[DFT-LDA] cubic Ag2Cu3Se4 (No. 215), +1.6% isotropic strain within the (001) plane: atomic volume = 21.1 Å^3/atom
[DFT (PBE)] Rb2HfF6 (P-3m1): atomic volume = 18.4 Å^3/atom; vs experiment: volume = 17.43 Å³/atom (diffraction)
[SCC-DFTB (tight binding)] open-framework Si (Si24) (No. 63): atomic volume = 22.0 Å^3/atom; vs experiment: Si (Fd-3m): volume = 20.02 Å³/atom (298 K, diffraction)
[SevenNet-l3i5 (machine-learned potential)] t-Te, -1.6% [1-100] uniaxial strain: atomic volume = 35.3 Å^3/atom; vs experiment: unstrained Te (P3221): volume = 33.77 Å³/atom (diffraction)
[DFT (PBEsol)] hexagonal FeSb (No. 194), ↑↓↑↓ spin stacking of (0001) planes: atomic volume = 16.5 Å^3/atom
[DFT (PBEsol)] rhombohedral Rh3Pb2S2 (No. 166), +2% isotropic strain within the (0001) plane: atomic volume = 19.0 Å^3/atom
[BLYP] tetragonal La2PtZn (No. 123): atomic volume = 26.9 Å^3/atom
[DFT (PBEsol)] Au3PdSb (P2/m): atomic volume = 19.0 Å^3/atom